Simulation summary

Cd₆Pb₂Se₇S (No. 8), on the lattice of Pb2Sn6Se7S by r²SCAN => electron effective mass 0.27 m0
Fe₃MnSi₄ (No. 146), +1.6% biaxial strain in the (0001) plane by GGA-PBEsol => unit cell dimension a 6.371 Å, unit-cell edge length c 7.623 Å, ρ_calc 6.225 g/cm^3, avg. NN distance rNN 2.281 Å, minimum distance from Fe to its nearest neighbors 2.286 Å, first-shell Fe bond distance (max.) 2.793 Å
Mg2PbZn2Te5 (R3m) by GGA-PBEsol => average volume per atom 33 Å3/atom
As₂Se₃ (No. 164) by rev-vdW-DF2 => VRH shear modulus G 19.66 GPa, isotropic Young's modulus in the Voigt–Reuss–Hill (VRH) scheme 50.51 GPa, C11 101.5 GPa, C12 29.66 GPa, C13 17.98 GPa; vs experimental value: As2Se3 (amorphous): shear modulus = 7 GPa (solid-like (unrelaxed) modulus of the glass), Young's modulus = 18.5 GPa
AlCuS₂ (No. 160) by HSE => calculated energy gap 0.9 eV; vs experimental value: AlCuS2 (chalcopyrite, I-42d): band gap = 3.5 eV (298 K)
MgCa₃Ge₆ (No. 6) by HISS => average volume per atom 26 Å3/atom
AlIn₃P₃As (No. 8), -1.2% biaxial strain in the (010) plane by CHGNet 0.3.0+D3(BJ) (machine-learned potential) => energy relative to the unstrained structure 0.832 meV/atom, direction-averaged in-plane stress σip (positive for tension) -0.362 GPa
InCaBr₃ (No. 62) by DFT-LDA => mh* (harmonic average over directions) 0.793 m0
Ta3Co4Ge2Si2 (Immm) by GGA-PBEsol => DOS near EF (about ±0.4 eV) 0.530 states/eV per atom, VRH shear modulus G 120.5 GPa, isotropic Young's modulus in the Voigt–Reuss–Hill (VRH) scheme 308.0 GPa, Voigt-Reuss-Hill Poisson ratio ν_VRH 0.278, longitudinal sound velocity vl (polycrystalline) 5.882 km/s, transverse sound velocity vt of the polycrystalline aggregate 3.264 km/s
layered perovskite Ta₂SrK₂O₇ by MS2 => average volume per atom 14 Å3/atom; vs experimental value: volume = 14.42 Å³/atom (diffraction)
Sc6AlGaO (I-4m2) by GGA-PBEsol => average volume per atom 18 Å3/atom
ZnBaO₂ (No. 152), -2.4% biaxial strain in the (10-10) plane by GGA-PBEsol => calculated smallest valence-to-conduction band gap at the same k-point 2.474 eV